Simulation summary

When InAl2GaO6 (indium aluminum gallium oxide) (space group R3) is calculated with HSE06@PBE, the theoretical Eg is 4.8 eV.
We ran GW (G₀W₀@PBE) on InGaN2 (indium gallium nitride) (space group P3m1) and found that its theoretical Eg is 0.6 eV. In experiments on In0.5Ga0.5N (alloy, wurtzite, P63mc), the band gap is 1.75 eV (film, 295 K, optical absorption).